Calculated properties

Within HSE06 hybrid DFT, a (001)-oriented scheelite RbReO4 surface (film 6.5 angstroms in thickness) is found to have a computed band gap of 6.1 eV.
a (100)-oriented BaScP surface (space group P4/nmm) (film 10.5 angstroms in thickness) was studied in r2SCAN+SOC, where its computed band gap equals 0.0 eV.
Within r2SCAN meta-GGA, a (010)-oriented Lu2Si2O7 surface (space group P21/c) (film 5.3 angstroms in thickness) is found to have a computed band gap of 4.1 eV. When bulk Lu2Si2O7 (C2/m) is measured, the optical gap is 7.15 eV (10 K, exciton peak in synchrotron VUV luminescence excitation).
Ba2Sr2Au2O (space group I4/mmm) was studied in HSE06 hybrid DFT, where its computed band gap equals 0.0 eV.
The (110) surface of BaCuAs (space group I41md) (9.4 Å film) was studied in DFT (PBEsol), where its computed band gap equals 0.5 eV.
Within HSE06 hybrid DFT, the (110) surface of MgLa2Zn (space group Fm-3m) (13.4 Å film) is found to have a computed band gap of 0.0 eV.
TiTaNbRh (space group P4mm) was studied in DFT (PBEsol), where its computed band gap equals 0.0 eV.
Within HSE06 hybrid DFT, Ir2BiO6 (space group P-31m) (remark: not the ground state) is found to have a computed band gap of 0.0 eV.
The (001) surface of Sc2Hf2N3 (space group C2/m) (10.8 Å film) was studied in DFT (PBEsol), where its computed band gap equals 0.0 eV.
a (010)-oriented ScO2 surface (space group C2/m) (film 10.1 angstroms in thickness) was studied in r2SCAN meta-GGA, where its computed band gap equals 3.3 eV.
a (001)-oriented LiVSi2O6 pyroxene surface (film 9.9 angstroms in thickness) was studied in HISS, where its computed band gap equals 3.9 eV.
Sn3Ge2Se10 (space group C2/m) was studied in HSE06+D3(BJ), where its computed band gap equals 0.8 eV.
Pd3Au4Cu (space group C2/m) was studied in HISS, where its computed band gap equals 0.0 eV.
Within DFT-LDA, the (101) surface of Ru4FeGa5 (space group P4/mmm) (11.7 Å film) is found to have a computed band gap of 0.0 eV.
Within HISS, PbO (space group P63mc) is found to have a computed band gap of 2.7 eV. In experiments on PbO (phase not stated), the band gap is 2.8 eV.
a (100)-oriented Ta7Mo surface (space group I4/mmm) (film 11.5 angstroms in thickness) was studied in HSE06 hybrid DFT, where its computed band gap equals 0.0 eV.
Within HSE06 hybrid DFT, a (010) film of HfIn2 (thickness t ≈ 14 Å) is found to have a computed band gap of 0.0 eV.
Within r2SCAN-L, Mg6BiSbN (space group F-43m) is found to have a computed band gap of 0.0 eV.
Within HSE06 hybrid DFT, BaSr3O4 (space group Amm2) is found to have a computed band gap of 3.4 eV.
A (010) film of Nb3MoRu2 (approximately 13 Å thick, {110} in cubic notation) was studied in HISS, where its computed band gap equals 0.0 eV.
A (010) film of BaRh2In5 (thickness ≈ 8 Å, indices referred to the ordered cell, Zn substituted for the outermost In) was studied in DFT (PBEsol), where its computed band gap equals 0.0 eV.
a (010)-oriented Ga5P2AsSb2 surface (space group Imm2) (film 8.1 angstroms in thickness) was studied in HSE06 hybrid DFT, where its computed band gap equals 1.2 eV.
a (100)-oriented wurtzite-derived Mg2SbN3 surface (film 15.4 angstroms in thickness) was studied in DFT (PBEsol), where its computed band gap equals 1.5 eV.
Within DFT (PBEsol), a (010) film of Sc3RhGaAl2Sn2 (~12 Å thick ({10-10} of the parent hexagonal lattice), outermost Sc replaced by Mg) is found to have a computed band gap of 0.0 eV.